First-principles data

DFT-PBEsol predicts that MoN in No. 194 (-1.2% biaxial strain in the (10-10) plane) has a DOS within ~0.2 eV of E_F of 0.373 states/eV per atom, an E(ε) − E(0) of 7.306 meV atom⁻¹ and a direction-averaged in-plane stress σ_ip (positive for tension) of -9.956 GPa.
DFT-HSE06 predicts that ordered In0.25Ga0.75N in No. 115 (+1.5% uniaxial strain along [100]) has a calculated E_gap of 1.98 eV. In the lab, In0.25Ga0.75N (alloy, P63mc) shows a band gap of 2.55 eV (film, 105 nm, 295 K, optical transmission).
MACE-MPA-0 (machine-learned potential) predicts that Si4GeSn3 in Pmm2 (-0.8% biaxial strain in the (010) plane) (remark: without LO-TO splitting) has a highest phonon wavenumber at q = 0 (without LO–TO splitting) of 376 1/cm.
DSH gives SrPdBi2O6 in No. 146 a calculated E_gap of 2.71 eV.
DFT-HSE06 predicts that BaSr2S3 in No. 164 has a calculated E_gap of 3.27 eV.
r²SCAN+rVV10 predicts that Pt2S2SeTe in No. 156 has a wavenumber of the lowest-lying optical phonon at the Brillouin zone centre (negative if imaginary) of 31.83 1/cm.
DFT-HSE06 gives V5Mo3 in No. 123 a wavenumber of the lowest-lying optical phonon at the Brillouin zone centre (negative if imaginary) of -88.93 1/cm.
DFT-PBEsol gives MgHfIr2 in No. 225 an a of 6.321 Å, a density ρ of 15.44 g/cm³ and an average nearest-neighbor distance of 2.737 Å.
DFT-HSE06 predicts that BaAgSeF in No. 129 has a ΔH_f of -2.23 eV atom⁻¹.
DFT-r2SCAN gives Sn5GeSi4C2 in No. 8 (+2% biaxial strain in the (001) plane, other dimensions held) an E(ε) − E(0) of 10.59 meV atom⁻¹ and a direction-averaged in-plane stress σ_ip (positive for tension) of 3.699 GPa.
HSEsol gives Ca4Cu4As2BiSb in No. 44 (remark: doubtful) a calculated E_gap of 0.22 eV.
DFT-HSE06 gives Zr4Mo4Al3Ga in No. 38 (-2.4% biaxial strain in the (001) plane) a calculated E_gap of 0.00 eV.
r²SCAN+rVV10 gives Pb5SnTe6 in No. 12 (+2.25% biaxial strain in the (100) plane) a calculated E_gap of 0.54 eV.
DFT-PBEsol predicts that Ga3B3As4Sb2 in P3m1 has a ΔH_f of 0.16 eV atom⁻¹.
r²SCAN+D3(BJ)-ATM predicts that NaAg3ZrSe4 in No. 215 (-2% biaxial strain in the (111) plane) has a calculated minimum direct band gap of 1.969 eV.
r²SCAN+D4 gives GaSBr in Pmn21 a calculated E_gap of 2.63 eV.